Within r2SCAN+U, FeRhO3 (space group No. 160) is found to have a maximum atomic magnetic moment μ_max of 3.72 Bohr magnetons, a saturation magnetisation μ_0M_s of 0.00 T and a magnetic energy difference ΔE = E_other − E_FM (lowest-energy other order) of -263 meV per magnetic atom.

Within r2SCAN+U+rVV10, RbFeO2 (space group No. 33) is found to have a maximum atomic magnetic moment μ_max of 3.66 Bohr magnetons, a saturation magnetisation μ_0M_s of 0.00 T and a magnetic energy difference ΔE = E_other − E_FM (lowest-energy other order) of -334 meV per magnetic atom. In experiments on RbFeO2 (Pbca), the ordered moment is 3.925 μB (for Fe, neutron powder diffraction).

ZnFe2O4 (space group No. 91) was studied in r2SCAN+U, where its maximum atomic magnetic moment μ_max equals 3.95 Bohr magnetons, its saturation magnetisation μ_0M_s equals 0.00 T and its magnetic energy difference ΔE = E_other − E_FM (lowest-energy other order) equals -209 meV per magnetic atom. When ZnFe2O4 (spinel, Fd-3m) is measured, the ordered moment is 4 μB (for Fe, extrapolated to 0 K) and the saturation magnetisation is 0.276 T (film, nanostructure, sputtered, annealed 300 C in air, nanocrystalline, cation-disordered, field in plane).

NiCrS2 (space group No. 160) was studied in r2SCAN+rVV10, where its maximum atomic magnetic moment μ_max equals 2.75 Bohr magnetons, its saturation magnetisation μ_0M_s equals 0.40 T, its unsigned degree of spin polarisation at E_F equals 74 % and its magnetic energy difference ΔE = E_other − E_FM (lowest-energy other order) equals 22 meV per magnetic atom.